Simulation summary

- ScMnAsO (P4/nmm), AFM ↑↓↑↓: SCAN+rVV10 theoretical E_gap 0.3 eV
- Au4In (Imma), in the Pt4In lattice: DFT-HSE06 theoretical E_gap 0.0 eV
- AlIn2Se3 (P1): sX-LDA theoretical E_gap 1.5 eV
- yttrium hexaboride (Pm-3m), biaxially strained by -1% in the (110) plane: MVS theoretical E_gap 0.0 eV
- AuAlTiSe4 (I-4), in the AgAlTiSe4 lattice: DFT-HSE06 theoretical E_gap 1.5 eV
- Mo4Rh8Co3Ir (Cm): vdW-DF-cx theoretical E_gap 0.0 eV
- Nb2As2P (Cm): DFT-HSE06 theoretical E_gap 0.0 eV
- SrCu3InS4 (Ama2): DFT-HSE06 theoretical E_gap 1.9 eV
- Sn3Ge3Se5Te (P4mm), (001) biaxial strain, ε∥ = +1.6%, ε⊥ = 0: DFT-HSE06 theoretical E_gap 0.5 eV
- Hg3SSe2 (P3m1), -2% uniaxial strain along [0001]: DFT-HSE06 theoretical E_gap 0.0 eV
- silver gallium disulfide (P3m1): QSGW theoretical E_gap 2.3 eV; vs lab value: AgGaS2 (I-42d): band gap 2.56 eV
- CsO3I (R3m): DFT-PBEsol theoretical E_gap 2.4 eV; vs lab value: band gap 4.2 eV (powder)
- ZrAgAl (P-62m), in the ZrPtAl lattice: DFT-PBEsol theoretical E_gap 0.0 eV
- Rb2InBr4Cl (I4mm): DFT-HSE06 theoretical E_gap 3.9 eV
- C2H18CdN2O12S2 (P-1), at p = 1 GPa: GW (G₀W₀@r2SCAN) theoretical E_gap 8.0 eV
- Zr2TiPt4Si4 (Immm), +2.4% strain along the [010] axis, no transverse cell relaxation: r2SCAN+SOC theoretical E_gap 0.0 eV